Calculated properties

| Compound | Symmetry | System | Functional | Remark | Result | experiment |
|---|---|---|---|---|---|---|
| zinc-blende InSb | F-43m | (110) surface, 9.2 Å film | HSE06+D3(BJ) | - | valence band maximum below the vacuum level 4.92 eV | ionisation energy 4.77 eV (single crystal, (110) face, photoelectric threshold) |
| 2H-molybdenum(IV) telluride | - | isolated sheet, 3 layers | vdW-DF-cx | - | harmonic mean of the directional hole effective masses 1.743 m₀ | - |
| H4SnN2F2 | C2/m | - | SevenNet-l3i5+D3(BJ) (machine-learned potential) | - | average volume per atom 9.5 A^3/atom | volume 9.46 Å³/atom (293 K, diffraction) |
| ordered Ba0.5Sr0.25Ca0.25TiO3 | No. 139 | - | DFT-r2SCAN | doubtful: it includes the strain energy of another functional's geometry | ΔHf -3.41 eV per atom | - |
| TaVO5 (010) | No. 11 | 5.6 Å film | LDA+U | - | valence band maximum below the vacuum level 6.99 eV | - |
| KNaSe (110) | No. 216 | 5.2 Å film | DFT-r2SCAN | - | valence band maximum below the vacuum level 3.75 eV | - |
| LaYNb2O8 | No. 5 | - | DFT-PBE | doubtful | harmonic mean of the directional hole effective masses 1.778 m₀ | - |
| tetragonal PbTiO3 | P4mm | neutral Li interstitial, 30-atom cell, from the pure elements | DFT-PBEsol | - | formation enthalpy -0.07 eV | - |
| Pb2ZrTiO6 | I4mm | Au substituting for Pb, 1 in 8 | DFT-PBE | - | cell parameter a 5.789 Å; c 8.369 Å; average bond length at the dopant site (4 nearest neighbors) 2.201 Å; volume change per atom -1.646 % | - |
| AsP2N5 | No. 8 | - | DFT-PBEsol | - | mean high-frequency relative permittivity 5.664; n∞ (orientational average) 2.380 | - |
| FeRh | - | (110) film, about 10 Å thick | revPBE | - | density of states N(E) averaged over approximately EF ± 0.2 eV 0.847 states/eV per atom; electron spin polarization in an energy window around EF -59.21 %; largest single-site spin moment (m_max) 3.175 μ_B | - |
| MnCoPtNi | No. 74 | - | SevenNet-0 (machine-learned potential) | - | average volume per atom 12.5 A^3/atom | - |